| Formula | Space group | System | Theory | Remark | Result | expt. |
|---|---|---|---|---|---|---|
| Tl4V2O7 | P-3m1 | +2% uniaxial strain along [1-100], other dimensions held | r²SCAN | - | hole conductivity effective mass (directional harmonic mean) 0.737 mₑ | - |
| Hf2ZrS6 | C2/m | +0.5% biaxial strain in the (001) plane | PBE+D3(BJ) | - | hole conductivity effective mass (directional harmonic mean) 0.659 mₑ; strain energy 0.501 meV/atom; mean biaxial stress (tension positive) 0.822 GPa | - |
| 2H-tungsten disulfide | P63/mmc | -2.25% strain applied along the [11-20] axis | LDA (VWN) | - | hole conductivity effective mass (directional harmonic mean) 0.711 mₑ | WS2 (single layer, P63/mmc): hole mass 0.4 m_e (monolayer, film, 110 K, ARPES) |
| PbScPI2 | P-6m2 | - | r2SCAN+rVV10 | - | hole conductivity effective mass (directional harmonic mean) 1.080 mₑ | - |
| PbFCl | P63/mmc | +1% strain applied along the [0001] axis | PBEsol | - | hole conductivity effective mass (directional harmonic mean) 0.811 mₑ; strain energy 0.072 meV/atom; uniaxial stress (+ tensile, − compressive) 0.335 GPa | - |
| W4Se7S | Cm | -3% (001) biaxial strain | PBE | - | hole conductivity effective mass (directional harmonic mean) 0.731 mₑ | - |
| SrCaSi | Pnma | +2% biaxial strain in the (001) plane | r²SCAN | - | hole conductivity effective mass (directional harmonic mean) 0.502 mₑ; strain energy 4.635 meV/atom; mean biaxial stress (tension positive) 1.225 GPa | - |
| GeSi2N4 | Pm | -1.2% biaxial strain in the (100) plane | PBE | - | hole conductivity effective mass (directional harmonic mean) 1.234 mₑ; mean biaxial stress (tension positive) -5.131 GPa | - |
| GaAl3O6 | R3 | +5.4% shear strain between [11-20] and [0001] | PBE | - | hole conductivity effective mass (directional harmonic mean) 1.819 mₑ | - |
| SnBaP2O8 | C2/m | -3% strain applied along the [010] axis | PBE | doubtful | hole conductivity effective mass (directional harmonic mean) 2.099 mₑ | - |
| CuAg3I4 | P-43m | +2.4% (110) biaxial strain | GFN1-xTB (tight binding) | - | hole conductivity effective mass (directional harmonic mean) 0.909 mₑ; strain energy 6.672 meV/atom; mean biaxial stress (tension positive) 1.317 GPa | - |
| LiAuTa2O6 | R3 | on the lattice of LiAgTa2O6 | WC | - | hole conductivity effective mass (directional harmonic mean) 1.420 mₑ | - |
| AlIn2YO6 | R3 | - | PBE | - | hole conductivity effective mass (directional harmonic mean) 2.078 mₑ | - |
| Al2ScLaO6 | I-42m | - | PBE | - | hole conductivity effective mass (directional harmonic mean) 1.073 mₑ | - |
| CdSn5S6 | Pm | +0.75% biaxial strain in the (010) plane | r²SCAN | - | hole conductivity effective mass (directional harmonic mean) 0.365 mₑ | - |
| tantalum pentoxide | I4/mmm | at p = 1.5 GPa | LDA | doubtful | hole conductivity effective mass (directional harmonic mean) 1.523 mₑ | - |
| W2MoS5Se | Cm | -2% uniaxial strain along [010] | GFN1-xTB (tight binding) | doubtful | hole conductivity effective mass (directional harmonic mean) 1.182 mₑ | - |
| Mg2PI | R3m | - | PBE+D3(BJ) | doubtful | hole conductivity effective mass (directional harmonic mean) 0.440 mₑ | - |
| AlIn3O6 | R3 | -0.75% strain applied along the [1-100] axis | PBEsol | doubtful | hole conductivity effective mass (directional harmonic mean) 2.781 mₑ | - |
| In2Sc3N5 | I4/mmm | - | PBEsol | - | hole conductivity effective mass (directional harmonic mean) 0.526 mₑ | - |
| Zr2SrPbO6 | Amm2 | - | vdW-DF2 | doubtful | hole conductivity effective mass (directional harmonic mean) 1.716 mₑ | - |
| Hg2Ge2N3Cl3 | R3 | - | r2SCAN+D3(BJ) | - | hole conductivity effective mass (directional harmonic mean) 0.763 mₑ | - |
| rutile SnO2 | P42/mnm | -0.75% biaxial strain in the (110) plane | LDA | - | hole conductivity effective mass (directional harmonic mean) 1.365 mₑ; strain energy 2.293 meV/atom; mean biaxial stress (tension positive) -4.106 GPa | - |
| bütschliite CaK2C2O6 | - | (0001) in-plane biaxial strain of +3%, no out-of-plane cell relaxation | LDA | - | hole conductivity effective mass (directional harmonic mean) 2.237 mₑ; strain energy 11.37 meV/atom; mean biaxial stress (tension positive) 5.009 GPa | - |